Simulation summary

| Crystal | Space group | System | Method | Theoretical band gap [eV] | experiment |
|---|---|---|---|---|---|
| rhombohedral antimony triselenide | R-3m | 2D slab, number of layers: 3 | r²SCAN+D4 | 0.38 | bulk Sb2Se3 (phase not stated): band gap 1.2 eV (direct, approximate value) |
| AgTeSe2 | I4/mmm | - | DFT-LDA | 0.00 | - |
| tetradymite-type Bi2Te2Se | R-3m | 2D slab, number of layers: 3 | HSEsol | 0.80 | bulk Bi2Te2Se (kawazulite, rhombohedral tetradymite-type, R-3m): band gap 0.28 eV (295 K, infrared transmission) |
| ordered Sb2Se1.5Te1.5 | C2/m | - | HSE03 | 0.41 | Sb2Se1.5Te1.5 (alloy): optical gap 0.09 eV (optical properties) |
| monoclinic aluminium niobate | C2/m | (100) surface plane, d_slab = 11.6 Å | HSE06@PBE | 5.40 | - |
| orthorhombic tridymite (silicon dioxide) | C222_1 | (110) surface plane, d_slab = 4.4 Å | r²SCAN | 6.43 | bulk SiO2 (amorphous): band gap 8.9 eV (approximate) |
| Rh2S3 | - | (0001) film, about 8 Å thick | HSE06@PBE | 0.65 | - |
| zinc-blende aluminum nitride | - | (110) surface plane, d_slab = 6.2 Å | PBE0@PBE | 4.50 | bulk AlN (zinc blende, F-43m): band gap 5.34 eV (indirect) |
| PtSb | - | slab model of the (10-10) surface, thickness t ≈ 11 Å | revPBE | 0.00 | - |
| Pd2Ir | Cmmm | (010) surface plane, d_slab = 17.4 Å | GGA-PBEsol | 0.00 | - |
| rock-salt indium(III) phosphide | - | - | DFT-LDA | 0.00 | InP (phase not stated): band gap 1.35 eV (p-type layer) |
| MoTiTe4 | Pmn2_1 | 2D slab, number of layers: 2 | vdW-DF-cx | 0.00 | - |
| Heusler AlRu2Nb | - | (110) surface plane, d_slab = 4.3 Å | vdW-DF-cx | 0.00 | - |
| InGa2P3 | Imm2 | (100) surface, 7.9 Å film | r²SCAN | 1.55 | - |
| gallium(II) sulfide | R-3m | 2D slab, 1-layer-thick film | DFT-LDA | 2.48 | GaS (3-layer polytype, R-3m): band gap 2.55 eV (film, room-temperature photoluminescence) |
| B2AsSb | P3m1 | (11-20) surface plane, d_slab = 5.3 Å | GGA-PBE | 0.00 | - |
| HfTiO4 | - | (001) film, about 7 Å thick (on the ordered crystal's own axes), with Te for the outermost O | HSE | 1.10 | - |
| VYSi2 | Pmc2_1 | (010) surface plane, d_slab = 10.8 Å | GGA-PBE | 0.00 | - |
| wolframite-type scandium niobate | P2/c | (001) surface plane, d_slab = 10.1 Å | HSE | 4.60 | ScNbO4 (P2/c): optical gap 4.8 eV (from a fit with excitons, not a Tauc plot, at room temperature, by diffuse reflectance, on a powder) |
| SnAlY2Si2 | C2/m | - | GGA-PBE | 0.00 | - |
| HfZr3S8 | P-3m1 | sheet, 2 layers | DFT-LDA | 0.89 | - |
| Hg3Cd2Se2Te3 | Cm | - | r²SCAN | 0.00 | - |
| In3P2As | P3m1 | (11-20) surface plane, d_slab = 4.2 Å | GGA-PBEsol | 1.66 | - |
| hexagonal lithium peroxide | - | - | PBEsol+D3 | 1.98 | optical gap 3.0 eV (powder, 295 K, UV/Vis diffuse reflectance) |